Task: estimate the PET-MAD-S 1.6 (machine-learned potential) result for Cl2KPPb2 (No. 187) (at 2 GPa).
Answer: volume 27.4 Å³ per atom

Experimentally, unstrained CaF2 (fluorite, Fm-3m) has a highest zone-centre phonon of 320 cm⁻¹ (Raman spectroscopy).
Task: estimate the PBE result for fluorite CaF2 (-1% biaxial strain in the (001) plane) (remark: without LO-TO splitting).
Answer: highest zone-center phonon frequency 319 cm⁻¹

Experimentally, unstrained LiV2O4 (Fd-3m) has a volume of 10.00 Å³/atom (295 K, diffraction).
Q: What does SevenNet-l3i5 (machine-learned potential) give for lithium vanadium oxide (LiV2O4) (No. 11) (-1.5% uniaxial strain along [001])?
A: The volume is 11.7 Å³ per atom.

Q: What does PET-OMAD-S (machine-learned potential) give for barium zirconium tin oxide (Ba2ZrSnO6) (No. 225) (-1.5% uniaxial strain along [111])?
A: The volume is 14.2 Å³ per atom.